Simulation summary

Formula, Symmetry, System, Theory, Remark, Result, observed
chalcopyrite ZnSiP2, -, "Na atom occupying a Zn lattice site, 1 out of 8", DD-r2SCANH, -, calculated largest spacing between adjacent energy levels near the Fermi level 1.313 eV; calculated E_LUMO − E_HOMO 0.000 eV; net spin magnetisation per cell 1 Bohr magnetons; maximum site-projected spin moment 0.110 Bohr magnetons, "undoped ZnSiP2 (chalcopyrite, I-42d): band gap 2.07 eV (pseudodirect)"
Cd8PS5Te2, P1, close pair, TM, "doubtful: the moment doesn't fit the electron count, so bands are partly filled on this k-mesh", calculated largest spacing between adjacent energy levels near the Fermi level 0.518 eV; calculated E_LUMO − E_HOMO 0.000 eV, -
ZrS3, P21/m, "Cd substituting for Zr, 1 in 8", PBEsol, -, calculated largest spacing between adjacent energy levels near the Fermi level 0.654 eV; calculated E_LUMO − E_HOMO 0.183 eV, "undoped ZrS3 (monoclinic, P21/m): optical gap 2.17 eV (single crystal, optical transmission)"
Zn5MgSe2Te4, P3m1, "neutral Se self-interstitial, 36-site supercell", RS-DDH, -, calculated largest spacing between adjacent energy levels near the Fermi level 1.246 eV; calculated E_LUMO − E_HOMO 1.246 eV, -
corundum-type In2O3, R-3c, "Au atom occupying an In lattice site, x_Au = 6.25%", PBE0, -, calculated largest spacing between adjacent energy levels near the Fermi level 2.330 eV; calculated E_LUMO − E_HOMO 2.330 eV; net spin magnetisation per cell 2 Bohr magnetons; maximum site-projected spin moment 0.952 Bohr magnetons, "undoped In2O3 (corundum type, R-3c): band gap 3.0 eV (approximate)"
Al5Lu3O12, Ia-3d, "Hf atom occupying a Lu lattice site, 1 out of 12", r²SCAN, -, calculated largest spacing between adjacent energy levels near the Fermi level 4.481 eV; calculated E_LUMO − E_HOMO 0.662 eV, "undoped Al5Lu3O12 (garnet, Ia-3d): optical gap 7.5 eV (Ce3+-activated phosphor host)"
tetragonal perovskite HfSrO3, -, "Ru atom occupying a Sr lattice site, 1 out of 6", DD-PBE0, "doubtful: the run may have ended in a false, metastable or unconverged electronic or spin state", calculated largest spacing between adjacent energy levels near the Fermi level 0.917 eV; calculated E_LUMO − E_HOMO 0.000 eV, "undoped HfSrO3 (cubic perovskite, Pm-3m): band gap 6.1 eV"
HfZrO4, I41md, "neutral O vacancy (site 3 of 5), 48-atom cell", PBE0-1/3, -, calculated largest spacing between adjacent energy levels near the Fermi level 3.590 eV; calculated E_LUMO − E_HOMO 3.417 eV, -
CdI2-type SiS2, -, "Nb atom occupying a Si lattice site, 1 out of 9", vdW-DF-cx, "doubtful: the moment doesn't fit the electron count, so bands are partly filled on this k-mesh", calculated largest spacing between adjacent energy levels near the Fermi level 0.715 eV; calculated E_LUMO − E_HOMO 0.000 eV, -
Ga6P4SbAs, C222, "neutral As-on-Ga antisite (next to 4 P), 48-site supercell", GW (G0W0@r2SCAN), -, calculated largest spacing between adjacent energy levels near the Fermi level 0.738 eV; calculated E_LUMO − E_HOMO 0.738 eV, -
InCuS2, R3m, "neutral Cu-on-In antisite, 28-site supercell", HSE06, -, calculated largest spacing between adjacent energy levels near the Fermi level 0.441 eV; calculated E_LUMO − E_HOMO 0.000 eV, undoped InCuS2 (I-42d): band gap 1.5 eV (optical absorption and thermoreflectance)
Zn3CdS3Se, P3m1, "neutral Zn-on-Cd antisite (next to 4 S), 48-site supercell", HSE06, -, calculated largest spacing between adjacent energy levels near the Fermi level 1.780 eV; calculated E_LUMO − E_HOMO 1.780 eV, -
Cd2GeAs4, Pnma, "Zn substituting for As (3-fold site), 1 in 16", r²SCAN, -, calculated largest spacing between adjacent energy levels near the Fermi level 0.310 eV; calculated E_LUMO − E_HOMO 0.000 eV, -
MgZn4O5, Immm, -, evGW0@r2SCAN, -, calculated largest spacing between adjacent energy levels near the Fermi level 3.602 eV; calculated E_LUMO − E_HOMO 3.602 eV, "Mg0.2Zn0.8O (wurtzite, P63mc): band gap 3.58 eV (film, 300 K, UV-Vis transmittance and reflectance)"
Ca2MnSbO6, C2/m, "neutral Mn-on-Ca antisite, 40-atom cell", HISS, not the ground state, calculated largest spacing between adjacent energy levels near the Fermi level 3.439 eV; calculated E_LUMO − E_HOMO 3.439 eV; net spin magnetisation per cell 21 Bohr magnetons; maximum site-projected spin moment 4.448 Bohr magnetons, -
Zn3CdS2Se2, P-4m2, "Te atom occupying a S lattice site, 1 out of 8", r2SCANh, -, calculated largest spacing between adjacent energy levels near the Fermi level 2.217 eV; calculated E_LUMO − E_HOMO 2.217 eV, -
Ga7Te10, R32, "Pt atom occupying a Te lattice site (site 3 of 5), 1 out of 20", HSE06, -, calculated largest spacing between adjacent energy levels near the Fermi level 1.412 eV; calculated E_LUMO − E_HOMO 1.412 eV, -
BeAg2SnS4, I-4, "In substituting for Sn, 1 in 4", HSE06, -, calculated largest spacing between adjacent energy levels near the Fermi level 2.043 eV; calculated E_LUMO − E_HOMO 0.000 eV, -
CdS, R3m, "neutral vacancy on the S sublattice (site 2 of 4), 32-site supercell", optB86b-vdW, -, calculated largest spacing between adjacent energy levels near the Fermi level 1.276 eV; calculated E_LUMO − E_HOMO 1.276 eV, undoped CdS (P63mc): band gap 2.4 eV (bulk)
Zn3BeS4, I-42m, "Hg atom occupying a Zn lattice site (site 1 of 2), 1 out of 15", r2SCANh+SOC, -, calculated largest spacing between adjacent energy levels near the Fermi level 3.657 eV; calculated E_LUMO − E_HOMO 3.657 eV, -
SiSe2, C2/m, -, PBEsol+D3, -, calculated largest spacing between adjacent energy levels near the Fermi level 1.895 eV; calculated E_LUMO − E_HOMO 1.895 eV, SiSe2 (phase not stated): band gap 2.4 eV
Cu2SrGeS4, P3221, "neutral vacancy on the S sublattice (site 1 of 2), 24-site supercell", DD-r2SCANH, -, calculated largest spacing between adjacent energy levels near the Fermi level 2.155 eV; calculated E_LUMO − E_HOMO 2.155 eV, undoped Cu2SrGeS4 (trigonal): band gap 2.8 eV
zinc-blende CdSe, -, "Be atom occupying a Cd lattice site, 1 out of 16", LDA, -, calculated largest spacing between adjacent energy levels near the Fermi level 0.430 eV; calculated E_LUMO − E_HOMO 0.430 eV, "undoped CdSe (sphalerite, F-43m): band gap 1.7 eV (300 K, direct)"
Mn2VSe3, Pm, "Cr atom occupying a Mn lattice site (8-fold site), 1 out of 8", HSE06, -, calculated largest spacing between adjacent energy levels near the Fermi level 0.587 eV; calculated E_LUMO − E_HOMO 0.587 eV; net spin magnetisation per cell 1 Bohr magnetons; maximum site-projected spin moment 4.129 Bohr magnetons, -